DFT results

rev-vdW-DF2 run on 3R-MoTe2 (space group R3m, No. 160), substitutional Fe impurity at the Mo site, 8.33% Fe-doped finished: length of lattice vector a = 3.541 Å, unit-cell edge length c = 21.04 Å, average distance from the dopant site to its 6 nearest neighbors = 2.617 Å, relative variation of the volume per atom = -0.329 %
DFT-PBE run on MgNaBO3 (space group C2/c, No. 15) finished: length of lattice vector a = 5.057 Å, cell length b = 8.878 Å, unit-cell edge length c = 5.580 Å; vs lab value: a = 5.013, b = 8.801, c = 5.528 Å (295 K, powder X-ray diffraction, on the paper's own axes)
DFT (r2SCAN) run on Ga6P3Sb2As (space group C2) finished: length of lattice vector a = 12.79 Å, cell length b = 5.701 Å, unit-cell edge length c = 8.094 Å, volumetric mass density = 4.925 g/cm^3, mean distance to the closest neighbouring atom = 2.437 Å, β angle of the conventional unit cell = 108.6 degrees
DFT (LDA) run on ZnMnS2 (space group P4/mmm, No. 123) finished: length of lattice vector a = 3.459 Å, unit-cell edge length c = 4.970 Å
PBE+D3(BJ) run on Sn4S5Se3 (space group Pm, No. 6) finished: length of lattice vector a = 6.451 Å, cell length b = 3.732 Å, unit-cell edge length c = 11.86 Å
DFT-PBEsol run on Cd5S2Se2Te (space group Imm2, No. 44) finished: length of lattice vector a = 4.289 Å, cell length b = 21.51 Å, unit-cell edge length c = 6.034 Å, volumetric mass density = 5.439 g/cm^3, mean distance to the closest neighbouring atom = 2.587 Å, shortest interatomic distance d_min = 2.527 Å
DFT-PBEsol run on ScYN2 (space group P4/mmm, No. 123) finished: length of lattice vector a = 3.314 Å, unit-cell edge length c = 4.674 Å
DFT-PBE run on hcp Tb (remark: not the ground state) finished: length of lattice vector a = 3.600 Å, unit-cell edge length c = 5.784 Å, volumetric mass density = 8.132 g/cm^3, mean distance to the closest neighbouring atom = 3.561 Å, shortest interatomic distance d_min = 3.561 Å; vs lab value: a = 3.6, c = 5.69 Å (hcp, 298 K), density = 8.27 g/cm³ (hexagonal, 293 K)